r2SCAN run on Zn7S4Se3 [R3m, #160], (0001)-plane biaxial strain: -0.8% finished: calculated band-gap energy = 2.0 eV
optB88-vdW run on TiHf2NbO8 [Cmm2, #35] finished: calculated band-gap energy = 0.0 eV
HSE06@PBE run on GaN [P63/mmc], started as P63/mmc finished: calculated band-gap energy = 2.2 eV [experimental value: GaN (P63mc): band gap = 3.36 eV (300 K, direct)]
revPBE run on Ta3W4Ag [Pm, #6] finished: calculated band-gap energy = 0.0 eV
HSEsol run on zinc blende GaSb [F-43m, #216] finished: calculated band-gap energy = 0.8 eV [experimental value: band gap = 0.81 eV (zincblende, 4 K)]
rSCAN run on ordered Sn0.5Ge0.5 [P3m1, #156], (0001)-plane biaxial strain: +2% finished: calculated band-gap energy = 0.0 eV
r2SCANh run on delafossite ScCuO2 [R-3m, #166] finished: calculated band-gap energy = 3.3 eV [experimental value: optical gap = 3.88 eV (3-layer polytype, powder, UV-vis absorption spectra)]
PBEsol run on Au2BiScO4 [P-3m1] finished: calculated band-gap energy = 1.1 eV
PBEsol run on GaAlB2N4 [Cm], Cm order with 54% unlike pairs finished: calculated band-gap energy = 3.9 eV
optB88-vdW run on W2Mo5 [C2/m, #12], uniaxial strain ∥ [001]: -1.5% finished: calculated band-gap energy = 0.0 eV
PBE+D3(BJ) run on Au5HI4 [I4/mmm, #139], fixed Au5HBr4 cell finished: calculated band-gap energy = 0.0 eV
HSEsol run on TiHf2O6 [C222], +2.4% shear strain between [100] and [010] finished: calculated band-gap energy = 6.0 eV
PBEsol run on BiTaO4 [Cmmm, #65], initial space group Cmmm finished: calculated band-gap energy = 1.6 eV [experimental value: BiTaO4 (phase not stated): band gap = 2.7 eV]
PBE run on Ag5PS4Cl2 [Amm2, #38] finished: calculated band-gap energy = 1.3 eV [experimental value: optical gap = 2.71 eV (at room temperature, by diffuse reflectance)]
WC run on cubic Rb2SnBr6, (110)-plane biaxial strain: -1.5% finished: calculated band-gap energy = 1.0 eV
SCAN run on ordered Hf0.5Zr0.5O2 [R-3m, #166], pressure: 1.5 GPa finished: calculated band-gap energy = 4.0 eV